DFT results

We ran MS2 on rhombohedral CrHfCN (space group R3m) (remark: not the ground state; doubtful: it includes the strain energy of another functional's geometry) and found that its formation energy is -0.85 eV per atom. When CsCl-type RuSi is calculated with PBEsol, the volume is 12.3 Å³ per atom. When cubic ordered Sr0.5Ca0.5 (space group Pm-3m) is calculated with PBE (remark: doubtful: it includes the strain energy of another functional's geometry), the formation energy is 0.03 eV per atom. When rhombohedral SbFeO3 (space group R3c) is calculated with PET-OMat-S (machine-learned potential) (remark: without LO-TO splitting), the highest zone-center phonon frequency is 674 cm⁻¹. We ran EAM (force field) on monoclinic ordered W0.875Mo0.125 (space group C2/m) ((001) biaxial strain, ε = -2.4%) and found that its energy relative to the unstrained cell is 32.90 meV/atom and its mean in-plane stress, positive in tension is -14.17 GPa. In the lab, MnO2 (P42/mnm) shows a volume of 9.30 Å³/atom (diffraction). We ran PET-OMat-S (machine-learned potential) on MnO2 (space group Fm-3m) and found that its volume is 9.7 Å³ per atom. When monoclinic LiNbO3 (space group C2/m) ((010) biaxial strain, ε = -0.75%) is calculated with LDA, the hole mass (harmonic mean over directions) is 1.540 m_e. We ran r²SCAN on hexagonal ScGaO3 (space group P63/mmc) and found that its calculated band gap is 3.48 eV. We ran PBE+D3(BJ) on trigonal AuAgBrI (space group P3m1) (remark: doubtful: the gap is so narrow that the bands may be inverted) and found that its hole mass (harmonic mean over directions) is 0.555 m_e. We ran PBEsol on rhombohedral ordered In0.4Ga0.2Al0.4N (space group R3m) and found that its hole mass (harmonic mean over directions) is 0.358 m_e. When Cd6S4SeTe (space group P3m1) is calculated with PET-OMat-S (machine-learned potential), the shear modulus (Hill average) is 15.99 GPa, the Young's modulus (Hill average) is 43.13 GPa, the elastic constant C11 is 69.66 GPa, the elastic constant C12 is 38.81 GPa, the elastic constant C13 is 32.53 GPa and the elastic constant C33 is 80.69 GPa. Experimentally, AuZn3 (primitive cubic, Pm-3n) has a band gap of 0 eV (a metal, no gap). When rhombohedral AuZn3 (space group R-3m) is calculated with SCAN, the calculated band gap is 0.00 eV. We ran LDA on monoclinic ordered Si1.5Ge1.5N4 (space group Pm) ((001) biaxial strain, ε = +0.5%) and found that its mean electron effective mass is 0.43 electron masses. When InGaAl2Sb4 (space group P1) (P1 order with 58% unlike pairs) is calculated with PET-MAD-S 1.6 (machine-learned potential), the volume is 30.6 Å³ per atom. When a two-dimensional (2D) nanosheet of Sb2Te3 is calculated with HSE06, the calculated band gap is 1.06 eV. We ran LDA on Ti3MoSi4 (space group Pmmm) and found that its volume is 13.9 Å³ per atom. When monoclinic PtIr7Ge7Si (space group Cm) is calculated with r²SCAN, the formation energy is -0.41 eV per atom. We ran PBE on orthorhombic SiO2 (space group Pna21) ((001) biaxial strain, ε = -3%) and found that its longest distance from Si to its first shell of neighbours is 1.629 Å and its strain normal to the (001) plane is 0.347 %. We ran HSEsol on rhombohedral ordered MgSn0.5Si0.5O3 (space group R3) (under uniaxial strain of +1.2% in the [0001] direction) and found that its calculated smallest direct gap is 5.048 eV. As measured, MgCNi3 (perovskite, Pm-3m) at ambient pressure has a band gap of 0 eV (a metal, no gap). We ran r²SCAN on cubic MgCNi3 (space group Pm-3m) (pressure: 9 GPa) and found that its calculated band gap is 0.00 eV. We ran PBE+D3(BJ) on a sheet of Bi4S3Te3 (+1.6% biaxial strain in its plane) and found that its energy relative to the unstrained cell is 3.940 meV/atom and its mean in-plane stress, positive in tension is 1.252 N/m. We ran PBE on orthorhombic ordered In0.75Al0.25Sb0.25P0.75 (space group Pmm2) and found that its formation energy is -0.23 eV per atom. We ran rev-vdW-DF2 on rhombohedral Sn4C3Ge (space group R3m) and found that its density is 6.372 g/cm³, its mean distance to the nearest neighbour is 2.257 Å, its lattice constant a is 3.712 Å, its lattice constant c is 38.24 Å and its mean distance from the Sn site to its first shell of neighbours is 2.240 Å. We ran PET-MAD-S 1.6 (machine-learned potential) on HfTaC2 (space group P2/m) (P2/m order) and found that its transverse speed of sound in a polycrystal is 3.373 km/s and its elastic Debye temperature is 489.9 K.